DFT-r2SCAN predicts that ZnSe [R3m] has a theoretical band gap of 1.89 eV. As measured, ZnSe (F-43m) has a band gap of 2.7 eV (bulk).
OFR2 predicts that In$_2$IrBa [Cmcm] (at a pressure of 2 GPa) has a theoretical band gap of 0.00 eV.
HSE06+D3(BJ) predicts that 2H-niobium(IV) sulfide [P6$_3$/mmc] (starting from the 2H polytype with trigonal prismatic coordination) has a theoretical band gap of 0.00 eV. Measurements on it find a band gap of 0 eV (a metal, no gap).
DD-RSH-CAM gives C$_3$H$_5$NS$_2$ [P$\bar{1}$] a theoretical band gap of 5.38 eV.